First-principles data

With PBEsol, we obtain for orthorhombic Fe₃Co₄Ni₅ (Pmm2, orthorhombic) (+5.4% shear strain between [001] and [010]) a mean distance to the nearest neighbour of 2.392 Å, a shortest distance from Fe to its first shell of neighbours of 2.383 Å and a longest distance from Fe to its first shell of neighbours of 2.547 Å.
Calculations on monoclinic Hf₂Br₃Cl₃ (Cm, monoclinic) (-1% biaxial strain in the (001) plane) with PBE+D3(BJ) yield a density of states within about 0.2 eV of the Fermi level of 0.658 states/eV per atom, an energy relative to the unstrained cell of 1.536 meV/atom and a mean in-plane stress, positive in tension of -0.870 GPa.
Calculations on orthorhombic PbMg₄Se₅ (Imm2, orthorhombic) with vdW-DF2 (remark: doubtful: it includes the strain energy of another functional's geometry) yield a formation energy of -1.21 eV per atom.
Measurements on Ti (P63/mmc) find a volume of 17.66 Å³/atom (diffraction). Calculations on ω-titanium with PBE yield a volume of 17.1 Å³ per atom.
With PBE, we obtain for Be15Zr6Ni8 (Fm-3m) a formation energy of -0.39 eV per atom.
With PBEsol, we obtain for trigonal Cd₂SSe (P3m1, trigonal) (P3m1 order with 33% unlike pairs) a formation energy of -0.60 eV per atom.
With HSE06, we obtain for trigonal Zn₂SSe (P3m1, trigonal) (+1% biaxial strain in the (0001) plane) a calculated band gap of 2.42 eV.
With PBEsol, we obtain for Mn6RuPtN2 (P4/mmm) (-0.75% biaxial strain in the (001) plane) (remark: doubtful) a volume of 10.8 Å³ per atom.
With PET-OMat-S (machine-learned potential), we obtain for La2TiFeO6 (P4/mmm) a volume of 12.2 Å³ per atom.
Calculations on rhombohedral HgMnS₂ (R3m, rhombohedral) with LDA (remark: not the ground state; doubtful) yield a density of states within about 0.2 eV of the Fermi level of 0.071 states/eV per atom and a spin polarisation near the Fermi level of -3.35 %.
Calculations on monoclinic In₄AlSb₅ (Cm, monoclinic) with PBEsol yield a formation energy of -0.08 eV per atom.
With PBEsol, we obtain for monoclinic ZrNbNi₂ (Pm, monoclinic) a volume of 15.1 Å³ per atom.
With HSEsol, we obtain for cubic Fe₃RhN (Pm3̄m, cubic) a largest spin moment on one atom of 2.982 μB.
In experiments on unstrained GeO2 (α, tetragonal, P42/mnm), the density is 6.239 g/cm³ (293 K). With PBE, we obtain for tetragonal germanium dioxide (I4̄m2, tetragonal) (+2% biaxial strain in the (100) plane) a lattice constant c of 5.221 Å, a density of 3.182 g/cm³, a mean distance to the nearest neighbour of 1.781 Å, a shortest distance from O to its first shell of neighbours of 1.778 Å, a longest distance from O to its first shell of neighbours of 1.787 Å and a strain normal to the (100) plane of -1.538 %.
Calculations on Ca2CoAlO5 (Ima2) with r2SCAN yield a largest spin moment on one atom of 2.880 μB.
Calculations on a two-dimensional crystal of WMoS₄ (-1% uniaxial strain along a shortest lattice vector) with PBEsol yield an ionization energy of 5.80 eV.